First-principles data

Sb2Sr2CaFe2O8 (I4/mmm) by PBE+D3(BJ) → volume 13.8 Å³/atom
trigonal Y3Sc2AlN6 (No. 156) by DFT (PBE) → volume 12.6 Å³/atom
Rb4Au7Sn2 (R-3m), +2.25% biaxial strain in the (11-20) plane by DFT (PBE) → volume 32.4 Å³/atom; vs measured: unstrained Rb4Au7Sn2 (R-3m): volume = 29.88 Å³/atom (diffraction)
orthorhombic TiTaSi4 (No. 38) by DFT (PBEsol) → volume 14.3 Å³/atom